According to PET-OMAD-S (machine-learned potential), Ca3SnS [Pm-3m] (lattice fixed to that of Ca3GeS) has a shear modulus (Hill average) of 30.40 GPa, a Young's modulus (Hill average) of 75.00 GPa, an elastic constant C11 of 117.2 GPa, an elastic constant C12 of 11.80 GPa and an elastic constant C44 of 20.68 GPa.

According to PET-OMat-S (machine-learned potential), Ga7P4As3 [R3m] has a shear modulus (Hill average) of 43.63 GPa, a Young's modulus (Hill average) of 107.6 GPa, an elastic constant C11 of 131.9 GPa, an elastic constant C12 of 38.35 GPa, an elastic constant C13 of 29.88 GPa and an elastic constant C33 of 143.8 GPa.

At the MACE-MPA-0 (machine-learned potential) level, Ni6SbS2 [I4mm] shows a shear modulus (Hill average) of 46.06 GPa, a Young's modulus (Hill average) of 123.3 GPa, an elastic constant C11 of 192.3 GPa, an elastic constant C12 of 84.29 GPa, an elastic constant C13 of 99.45 GPa and an elastic constant C33 of 192.6 GPa.

According to GGA-PBE, ZnGeN2 (zinc germanium nitride) [R3m] has a shear modulus (Hill average) of 73.73 GPa, a Young's modulus (Hill average) of 189.0 GPa, an elastic constant C11 of 259.6 GPa, an elastic constant C12 of 107.4 GPa, an elastic constant C13 of 69.55 GPa and an elastic constant C33 of 288.9 GPa.

At the SevenNet-0 (machine-learned potential) level, Fe2Co2Ni [R3m] shows a shear modulus (Hill average) of 52.54 GPa, a Young's modulus (Hill average) of 135.0 GPa, an elastic constant C11 of 173.3 GPa, an elastic constant C12 of 47.60 GPa, an elastic constant C13 of 47.96 GPa and an elastic constant C33 of 348.3 GPa.

According to PET-OMat-S (machine-learned potential), ZnSiN2 [P3m1] has a shear modulus (Hill average) of 89.94 GPa, a Young's modulus (Hill average) of 227.6 GPa, an elastic constant C11 of 291.2 GPa, an elastic constant C12 of 109.7 GPa, an elastic constant C13 of 75.29 GPa and an elastic constant C33 of 352.2 GPa.

According to r²SCAN, Heusler Ru2TiSn [Fm-3m] (on the lattice of Ru2FeSn) has a shear modulus (Hill average) of 134.1 GPa, a Young's modulus (Hill average) of 344.5 GPa, an elastic constant C11 of 446.0 GPa, an elastic constant C12 of 177.1 GPa, an elastic constant C44 of 133.8 GPa and a Poisson's ratio (Hill average) of 0.285.

According to MACE-MPA-0 (machine-learned potential), CoNiSn2 [Pnnm] has a shear modulus (Hill average) of 41.81 GPa and a Young's modulus (Hill average) of 111.9 GPa.

According to SevenNet-l3i5 (machine-learned potential), alpha-titanium [P6_3/mmc] has a shear modulus (Hill average) of 17.01 GPa, a Young's modulus (Hill average) of 48.70 GPa, an elastic constant C11 of 134.6 GPa, an elastic constant C12 of 110.6 GPa, an elastic constant C13 of 107.4 GPa and an elastic constant C33 of 143.4 GPa. Measurements on Ti (P63/mmc) find a shear modulus of 45.6 GPa (α), a Young's modulus of 103 GPa (298 K, wire), a C11 of 162.4 GPa (hcp, single crystal, 298 K), a C12 of 92 GPa (hcp, single crystal, 298 K), a C13 of 69 GPa (hcp) and a C33 of 180.7 GPa (hcp, single crystal, 298 K).

At the SevenNet-0 (machine-learned potential) level, Ba2AlNbO6 [Fm-3m] shows a shear modulus (Hill average) of 80.36 GPa, a Young's modulus (Hill average) of 205.2 GPa, a Poisson's ratio (Hill average) of 0.277, a longitudinal speed of sound in a polycrystal of 6.490 km/s, a transverse speed of sound in a polycrystal of 3.605 km/s and an elastic Debye temperature of 506.1 K.

At the PET-OMat-S+D3(BJ) (machine-learned potential) level, BiVC2 [R3m] (remark: doubtful: the cell is unstable against strain in DFT) shows a shear modulus (Hill average) of 49.80 GPa, a Young's modulus (Hill average) of 129.3 GPa, an elastic constant C11 of 215.3 GPa, an elastic constant C12 of 104.0 GPa, an elastic constant C13 of 47.51 GPa and an elastic constant C33 of 159.7 GPa.

At the PET-OMat-S (machine-learned potential) level, HfTaNb2N4 [Pmm2] shows a shear modulus (Hill average) of 161.4 GPa, a Young's modulus (Hill average) of 413.5 GPa, a Poisson's ratio (Hill average) of 0.281, a longitudinal speed of sound in a polycrystal of 6.848 km/s, a transverse speed of sound in a polycrystal of 3.779 km/s and an elastic Debye temperature of 563.0 K.

According to PET-MAD-S 1.6 (machine-learned potential), Al4PAs2Sb [P3m1] has a shear modulus (Hill average) of 36.85 GPa, a Young's modulus (Hill average) of 93.15 GPa, an elastic constant C11 of 116.0 GPa, an elastic constant C12 of 44.94 GPa, an elastic constant C13 of 31.75 GPa and an elastic constant C33 of 143.6 GPa.

According to PET-OMat-S (machine-learned potential), In2PSb [P3m1] has a shear modulus (Hill average) of 20.49 GPa, a Young's modulus (Hill average) of 53.17 GPa, an elastic constant C11 of 72.61 GPa, an elastic constant C12 of 33.16 GPa, an elastic constant C13 of 22.34 GPa and an elastic constant C33 of 94.12 GPa.

At the rigid-ion Morse (force field) level, Mg2GeSiO6 [R3] shows a shear modulus (Hill average) of 88.36 GPa, a Young's modulus (Hill average) of 230.2 GPa, an elastic constant C11 of 382.3 GPa, an elastic constant C12 of 158.6 GPa, an elastic constant C13 of 88.75 GPa and an elastic constant C33 of 327.3 GPa.

According to PET-OMat-S (machine-learned potential), ordered Si0.5Ge0.5 [Pmma] has a shear modulus (Hill average) of 52.20 GPa, a Young's modulus (Hill average) of 126.2 GPa, a Poisson's ratio (Hill average) of 0.209, a Vickers hardness (empirical estimate) of 7.882 GPa, a longitudinal speed of sound in a polycrystal of 6.099 km/s and a transverse speed of sound in a polycrystal of 3.701 km/s.

According to PET-OMat-S (machine-learned potential), ordered Hf0.5Ti0.5B [Pmc2_1] has a shear modulus (Hill average) of 159.2 GPa and a Young's modulus (Hill average) of 374.3 GPa.

At the PBE+D3(BJ) level, CdSe (cadmium selenide) [P3_221] shows a shear modulus (Hill average) of 17.05 GPa, a Young's modulus (Hill average) of 40.82 GPa, an elastic constant C11 of 40.06 GPa, an elastic constant C12 of 3.41 GPa and an elastic constant C13 of 14.80 GPa. Measurements on CdSe (P63mc) find a shear modulus of 15.3 GPa and a Young's modulus of 42 GPa.

According to MACE-MPA-0 (machine-learned potential), ordered Zn0.5Hg0.5Te [P4/mmm] has a shear modulus (Hill average) of 16.35 GPa, a Young's modulus (Hill average) of 43.86 GPa, an elastic constant C11 of 67.20 GPa, an elastic constant C12 of 37.42 GPa, an elastic constant C13 of 33.34 GPa and an elastic constant C33 of 71.12 GPa.

At the MACE-MPA-0 (machine-learned potential) level, YTaO4 [Cmmm] shows a shear modulus (Hill average) of 75.10 GPa, a Young's modulus (Hill average) of 196.5 GPa, a Poisson's ratio (Hill average) of 0.308, a longitudinal speed of sound in a polycrystal of 6.314 km/s, a transverse speed of sound in a polycrystal of 3.324 km/s and an elastic Debye temperature of 463.7 K. In experiments on YTaO4 (P2/c), the Young's modulus is 182 GPa (film, nanoindentation).

At the MACE-MPA-0 (machine-learned potential) level, wurtzite gallium arsenide [P6_3mc] shows a shear modulus (Hill average) of 31.75 GPa, a Young's modulus (Hill average) of 82.06 GPa, an elastic constant C11 of 110.8 GPa, an elastic constant C12 of 50.30 GPa, an elastic constant C13 of 32.55 GPa and an elastic constant C33 of 140.6 GPa. Experiment gives GaAs (F-43m) a shear modulus of 46.6 GPa. Experiment gives GaAs (zincblende, F-43m) a Young's modulus of 120 GPa.

At the PET-OMat-S+D3(BJ) (machine-learned potential) level, AlN (aluminum nitride) shows a shear modulus (Hill average) of 123.5 GPa, a Young's modulus (Hill average) of 306.2 GPa, an elastic constant C11 of 383.7 GPa, an elastic constant C12 of 131.3 GPa, an elastic constant C13 of 91.64 GPa and an elastic constant C33 of 369.0 GPa. As measured, it has a shear modulus of 130.8 GPa, a Young's modulus of 320 GPa (ceramic, hot isostatically pressed), a C11 of 410 GPa (wurtzite, 300 K), a C12 of 149 GPa, a C13 of 100 GPa (wurtzite, 300 K) and a C33 of 395 GPa (wurtzite).

According to PET-MAD-S 1.6 (machine-learned potential), Pb3STe2 [I4/mmm] has a shear modulus (Hill average) of 20.38 GPa, a Young's modulus (Hill average) of 52.52 GPa, an elastic constant C11 of 68.78 GPa, an elastic constant C12 of 45.24 GPa, an elastic constant C13 of 9.64 GPa and an elastic constant C33 of 105.8 GPa.

At the PET-OMat-S (machine-learned potential) level, Ni2Ge3 [P-3m1] shows a shear modulus (Hill average) of 15.53 GPa, a Young's modulus (Hill average) of 44.51 GPa, an elastic constant C11 of 126.9 GPa, an elastic constant C12 of 98.38 GPa, an elastic constant C13 of 98.26 GPa and an elastic constant C33 of 159.4 GPa.